First-principles data

We ran B3PW91 on substitutional Sr on the Rb site (10-fold site) in ordered Rb2S0.5Se0.5 (R-3m) (1/16 substitution) (remark: doubtful: the k-mesh, or the interpolation on it, may be too coarse) and found that its computed maximum bandgap in the neighbourhood of the Fermi energy is 2.014 eV.
Experiment gives undoped WZnSrBaO6 (Fm-3m) a band gap of 3.5 eV (powder, 295 K, diffuse reflectance). When a neutral Zn antisite on the Sr site in WZnSrBaO6 (F-43m) (supercell size: 40 atoms) is calculated with DFT-HSE06 (remark: doubtful: the cell's symmetry or starting geometry may have kept it from a lower structure), the computed maximum bandgap in the neighbourhood of the Fermi energy is 2.567 eV and the computed E_LUMO − E_HOMO is 2.567 eV.
When undoped SrTiO3 (cubic perovskite, Pm-3m) is measured, the band gap is 3.25 eV. When substitutional Ce on the Sr site in cubic strontium titanium trioxide (Pm-3m) (12.5% Ce substitution) is calculated with v2-sregTM (remark: doubtful: the moment doesn't fit the electron count, so bands are partly filled on this k-mesh), the computed maximum bandgap in the neighbourhood of the Fermi energy is 1.838 eV and the computed E_LUMO − E_HOMO is 0.000 eV.
We ran AK13 on a neutral F vacancy defect (site 1 of 3) in InAg5F8 (C2/m) (supercell size: 28 atoms) and found that its computed maximum bandgap in the neighbourhood of the Fermi energy is 1.444 eV and its computed E_LUMO − E_HOMO is 0.000 eV.
Experimentally, undoped CuScO2 (3-layer polytype, R-3m) has an optical gap of 3.88 eV (powder, UV-vis absorption spectra). We ran AK13 on substitutional Hf on the Sc site in delafossite CuScO2 (R-3m) (1/13 substitution) and found that its computed maximum bandgap in the neighbourhood of the Fermi energy is 2.669 eV and its computed E_LUMO − E_HOMO is 0.000 eV.
When the neutral Li interstitial in TiNiLa2O6 (R-3) (supercell size: 30 atoms) is calculated with DFT-HSE06 (remark: not the ground state), the computed maximum bandgap in the neighbourhood of the Fermi energy is 3.403 eV, the computed E_LUMO − E_HOMO is 0.124 eV, the total spin magnetic moment of the cell is 5 Bohr magnetons and the largest atomic spin magnetic moment is 1.715 Bohr magnetons.
We ran DFT-HSE06 on trigermanium tetranitride (P31c) and found that its computed maximum bandgap in the neighbourhood of the Fermi energy is 3.837 eV and its computed E_LUMO − E_HOMO is 3.837 eV.
We ran r2SCAN+D3(BJ)-ATM on substitutional Cl on the O site (next to 1 Nb) in NbZrO4F (P222_1) (1/16 substitution) (remark: doubtful) and found that its computed maximum bandgap in the neighbourhood of the Fermi energy is 2.911 eV.